Computed values

Crystal & Space group & Method & Volume [Å³/atom] & experimental value \\
\hline
YNi5P3 & Cmcm & r2SCAN meta-GGA & 12.9 & - \\
C14 Laves phase DyMg2 & P63/mmc & r2SCAN meta-GGA & 25.8 & volume 25.53 Å³/atom (diffraction) \\
V6GeAs & Pm-3 & r2SCAN meta-GGA & 13.2 & - \\
YCo & Pm-3m & r2SCAN meta-GGA & 19.5 & - \\
Au3SnBi2 & Cmcm & r2SCAN+rVV10 & 24.4 & - \\
LaZnGa2 & Cmcm & r2SCAN meta-GGA & 20.9 & - \\
MgNiW2O8 & P1 & r2SCAN+U & 11.3 & - \\
MnAg4Au3 & C2/m & r2SCAN meta-GGA & 17.2 & - \\